Benchmark for ReAl6 (Cmcm)

### Density
| source | value | notes |
|---|---|---|
| measured | 5.1 g/cm³ | X-ray |
| PBEsol | 5.139 g/cm³ | calculated |
| PBE | 5.04 g/cm³ | calculated |
| r2SCAN | 5.15 g/cm³ | calculated |
| r2SCAN+rVV10 | 5.18 g/cm³ | calculated |

### Debye temperature
| source | value | notes |
|---|---|---|
| measured | 400 K | calorimetric, low-temperature heat capacity |
| r2SCAN | 512 K | calculated |

### Band gap
| source | value | notes |
|---|---|---|
| measured | 0 eV | a metal, no gap |
| PBEsol | 0.00 eV | calculated |
| revPBE | 0.00 eV | calculated |
| TPSS | 0.00 eV | calculated |
| LDA | 0.00 eV | calculated |
| PBE | 0.00 eV | calculated |
| r2SCAN+rVV10 | 0.00 eV | calculated |
| r2SCAN | 0.00 eV | calculated |
| MS2 | 0.00 eV | calculated |